According to r2SCAN+rVV10, Sc2S3 in R-3m has a calculated least direct gap slope with log volume of 2.01 eV and a hydrostatic bulk modulus of 27.5 GPa.
According to r2SCAN, Ba4RuIr2O10 in Cmc21 has a calculated least direct gap slope with log volume of 0.45 eV, a log moment slope with log volume of 1.30 and a hydrostatic bulk modulus of 108 GPa.
At the r2SCAN level, SrCu₂GeS₄ in #154 shows a calculated least direct gap slope with log volume of -4.65 eV and a hydrostatic bulk modulus of 64.7 GPa.
In the lab, BiVO3 (Pm-3m) shows a bulk modulus of 165 GPa (synchrotron powder XRD on decompression in a diamond anvil cell). According to r2SCAN+U, BiVO₃ in #14 has a calculated least direct gap slope with log volume of 1.73 eV, a log moment slope with log volume of 0.24 and a hydrostatic bulk modulus of 178 GPa.
According to r2SCAN, BaNdInO4 in P21/c (remark: 4f levels left out) has a calculated least direct gap slope with log volume of -8.25 eV and a hydrostatic bulk modulus of 110 GPa.
At the r2SCAN level, MgInGaF₆ in #149 shows a calculated least direct gap slope with log volume of 3.41 eV and a hydrostatic bulk modulus of 39.0 GPa.
At the r2SCAN level, AgPtO2 in P2/m shows a calculated least direct gap slope with log volume of -1.90 eV and a hydrostatic bulk modulus of 139 GPa.
According to r2SCAN+rVV10, Nd₂(C₂O₄)₃·6H₂O in #2 (remark: 4f levels left out) has a calculated least direct gap slope with log volume of 0.42 eV and a hydrostatic bulk modulus of 28.7 GPa.
In experiments on Si (diamond, Fd-3m), the bulk modulus is 99 GPa. According to r2SCAN, Si (silicon) in #11 has a calculated least direct gap slope with log volume of 1.38 eV and a hydrostatic bulk modulus of 92.0 GPa.
At the r2SCAN level, AgTeO₃ in #14 shows a calculated least direct gap slope with log volume of -0.23 eV and a hydrostatic bulk modulus of 67.5 GPa.
At the r2SCAN+rVV10 level, hexagonal indium zinc sulfide in #164 shows a calculated least direct gap slope with log volume of -0.50 eV and a hydrostatic bulk modulus of 33.8 GPa.
According to r2SCAN, Ba₉Y₂Si₆O₂₄ in #148 has a calculated least direct gap slope with log volume of -4.01 eV and a hydrostatic bulk modulus of 80.3 GPa.